Calculated properties

## rhombohedral ScZnInO₄ (R3m), neutral antisite zinc on the indium sublattice (ZnIn), 28-atom cell
PBE results
calculated widest band gap in the vicinity of the Fermi level: 2.054 eV
calculated energy separation between the highest filled and lowest empty states: 0.000 eV

## trigonal ordered Hg₀.₅Zn₀.₅Se₀.₅Te₀.₅ (P3m1)
HSEsol results
calculated widest band gap in the vicinity of the Fermi level: 0.583 eV
calculated energy separation between the highest filled and lowest empty states: 0.583 eV

## calcite-type gallium borate, Zn on the B site, substituted fraction x = 1/8
HSE03 results
calculated widest band gap in the vicinity of the Fermi level: 4.753 eV
calculated energy separation between the highest filled and lowest empty states: 0.000 eV
total magnetic moment per cell: 1 μB
maximum atom-resolved spin moment: 0.207 μB

## monoclinic ordered CuIn₀.₅Ga₀.₅O₂ (C2/m)
r2SCANh results
calculated widest band gap in the vicinity of the Fermi level: 1.620 eV
calculated energy separation between the highest filled and lowest empty states: 1.620 eV

## rhombohedral CdPtF₆ (R3̄)
B3LYP results
calculated widest band gap in the vicinity of the Fermi level: 4.625 eV
calculated energy separation between the highest filled and lowest empty states: 4.625 eV

## monoclinic YScGa₄N₆ (Cm)
r²SCAN results
calculated widest band gap in the vicinity of the Fermi level: 3.154 eV
calculated energy separation between the highest filled and lowest empty states: 3.154 eV

## MoS2, W substituting for Mo in a sheet, 1 in 12
HSE06@PBE results
calculated widest band gap in the vicinity of the Fermi level: 2.246 eV
calculated energy separation between the highest filled and lowest empty states: 2.246 eV

## orthorhombic InAl₂P₃ (Pmm2), neutral missing phosphorus atom (VP) (site 4 of 4), 24-atom cell
PBE0 results
remark: doubtful: a missing or small moment may come from starting with too little spin, or none
calculated widest band gap in the vicinity of the Fermi level: 1.251 eV
calculated energy separation between the highest filled and lowest empty states: 0.000 eV
total magnetic moment per cell: 0.000 μB
maximum atom-resolved spin moment: 0.000 μB

## Bi₃SbS₃Te₃, neutral missing sulfur atom (VS) (next to 4 Bi and 2 Sb) in a sheet, 20-atom cell
PBEsol results
calculated widest band gap in the vicinity of the Fermi level: 0.544 eV
calculated energy separation between the highest filled and lowest empty states: 0.544 eV

## zinc-blende SiGe (F-43m), As substituting for Ge, 6.25% As
GFN1-xTB (tight binding) results
calculated widest band gap in the vicinity of the Fermi level: 0.366 eV
calculated energy separation between the highest filled and lowest empty states: 0.000 eV
experiment: Si0.5Ge0.5 (alloy, amorphous): optical gap = 1.45 eV (film, hydrogenated a-Si,Ge:H, about 50 at.% Ge, glow discharge, Tauc plot)

## antifluorite K2O (Fm-3m), neutral Cu interstitial, 48-atom cell
r²SCAN results
calculated widest band gap in the vicinity of the Fermi level: 1.294 eV
calculated energy separation between the highest filled and lowest empty states: 1.294 eV

## MgCdS2 (P3m1), Se substituting for S (next to 1 Cd and 3 Mg), 1 in 18
PBEsol results
calculated widest band gap in the vicinity of the Fermi level: 1.876 eV
calculated energy separation between the highest filled and lowest empty states: 1.876 eV

## SnO₂, 2D slab
HSE06 results
calculated widest band gap in the vicinity of the Fermi level: 4.186 eV
calculated energy separation between the highest filled and lowest empty states: 4.186 eV

## tetragonal ordered Sc₀.₇₅In₀.₂₅N (I4/mmm), carbon on the nitrogen site (CN) (next to 2 In and 4 Sc), 12.5% C
PBEsol0 results
calculated widest band gap in the vicinity of the Fermi level: 0.890 eV
calculated energy separation between the highest filled and lowest empty states: 0.000 eV

## trigonal ordered Mg₀.₅Zn₀.₅O (P3m1), neutral missing oxygen atom (VO) (next to 1 Mg and 3 Zn), 36-atom cell
HSEsol results
calculated widest band gap in the vicinity of the Fermi level: 3.099 eV
calculated energy separation between the highest filled and lowest empty states: 3.099 eV
experiment: Mg0.5Zn0.5O (alloy, P63mc): band gap = 4.5 eV (film)

## rhombohedral ZnSiN₂ (R3̄m)
AM05 results
calculated widest band gap in the vicinity of the Fermi level: 2.396 eV
calculated energy separation between the highest filled and lowest empty states: 2.396 eV

## rhombohedral ordered Al₁.₅Ga₀.₅O₃ (R3)
PBE+D3 results
calculated widest band gap in the vicinity of the Fermi level: 4.869 eV
calculated energy separation between the highest filled and lowest empty states: 4.869 eV
experiment: Al1.5Ga0.5O3 (alloy, R-3c): band gap = 7.88 eV (film, XPS energy-loss onset)

## trigonal BaSr₂MgGe₂O₈ (P3̄m1), fluorine on the oxygen site (FO) (2-fold site), 1 in 16
r2SCANh results
remark: doubtful
calculated widest band gap in the vicinity of the Fermi level: 2.077 eV
calculated energy separation between the highest filled and lowest empty states: 1.418 eV
total magnetic moment per cell: 1 μB
maximum atom-resolved spin moment: 0.119 μB

## tetragonal ordered GaP₀.₅As₀.₅ (P4̄m2), neutral antisite phosphorus on the arsenic sublattice (PAs), 32-atom cell
HSE06@PBE results
calculated widest band gap in the vicinity of the Fermi level: 1.604 eV
calculated energy separation between the highest filled and lowest empty states: 1.604 eV
experiment: undoped GaP0.5As0.5 (alloy, F-43m): band gap = 2.0 eV (300 K)

## rhombohedral ordered In₀.₅Ga₁.₅S₃ (R3), neutral native indium interstitial (Inᵢ), 30-atom cell
r²SCAN results
calculated widest band gap in the vicinity of the Fermi level: 0.463 eV
calculated energy separation between the highest filled and lowest empty states: 0.000 eV

## monoclinic ordered Cd₀.₂₅Mg₀.₇₅F₂ (C2/m)
HSE06@PBE results
calculated widest band gap in the vicinity of the Fermi level: 7.502 eV
calculated energy separation between the highest filled and lowest empty states: 7.502 eV

## orthorhombic ordered Sn₀.₅Si₀.₅O₂ (Cmmm), neutral missing oxygen atom (VO) (3-fold site), 24-atom cell
PBE0@PBE results
calculated widest band gap in the vicinity of the Fermi level: 4.183 eV
calculated energy separation between the highest filled and lowest empty states: 4.183 eV

## trigonal ordered Al₀.₅Ga₀.₅BP₂ (P3m1)
HSE06@PBE results
remark: doubtful
calculated widest band gap in the vicinity of the Fermi level: 1.206 eV
calculated energy separation between the highest filled and lowest empty states: 1.206 eV

## InGa3O6 (Cm), neutral O vacancy (site 5 of 6), 30-atom cell
PBE results
calculated widest band gap in the vicinity of the Fermi level: 1.455 eV
calculated energy separation between the highest filled and lowest empty states: 1.455 eV
experiment: (In0.25Ga0.75)2O3 (alloy): band gap = 4.55 eV (film)

## trigonal SrAlGeH (P3m1), neutral missing aluminum atom (VAl), 36-atom cell
r²SCAN results
calculated widest band gap in the vicinity of the Fermi level: 0.906 eV
calculated energy separation between the highest filled and lowest empty states: 0.000 eV

## trigonal ordered W₀.₇₅Mo₀.₂₅SSe (P3m1), neutral antisite sulfur on the selenium sublattice (SSe) (site 3 of 4), 36-atom cell
PBE+D3(BJ) results
calculated widest band gap in the vicinity of the Fermi level: 0.742 eV
calculated energy separation between the highest filled and lowest empty states: 0.742 eV

## rhombohedral Li₂GeTeO₆ (R3)
PBE0@PBE results
calculated widest band gap in the vicinity of the Fermi level: 3.875 eV
calculated energy separation between the highest filled and lowest empty states: 3.875 eV
experiment: band gap = 4.65 eV (powder, diffuse reflectance)

## MgCo2O4 (Fd-3m)
HSE06 results
calculated widest band gap in the vicinity of the Fermi level: 4.175 eV
calculated energy separation between the highest filled and lowest empty states: 4.175 eV

## triclinic Ag₃VO₄ (P1̄)
PBEsol results
calculated widest band gap in the vicinity of the Fermi level: 0.803 eV
calculated energy separation between the highest filled and lowest empty states: 0.803 eV

## monoclinic ordered Sn₀.₅Ge₀.₂₅Si₀.₂₅O₂ (C2/m)
r²SCAN results
calculated widest band gap in the vicinity of the Fermi level: 2.464 eV
calculated energy separation between the highest filled and lowest empty states: 2.464 eV

## trigonal ordered Cd₀.₅Zn₀.₅Se₀.₅Te₀.₅ (P3m1)
PBE results
calculated widest band gap in the vicinity of the Fermi level: 0.245 eV
calculated energy separation between the highest filled and lowest empty states: 0.245 eV

## trigonal ordered In₀.₂₅Ga₀.₇₅N (P3m1), tin on the gallium site (SnGa) (site 3 of 3), 8.33% Sn
PBEsol results
calculated widest band gap in the vicinity of the Fermi level: 0.264 eV
calculated energy separation between the highest filled and lowest empty states: 0.000 eV
experiment: In0.25Ga0.75N (alloy, wurtzite, P63mc): band gap = 2.71 eV (film, spectroscopic ellipsometry)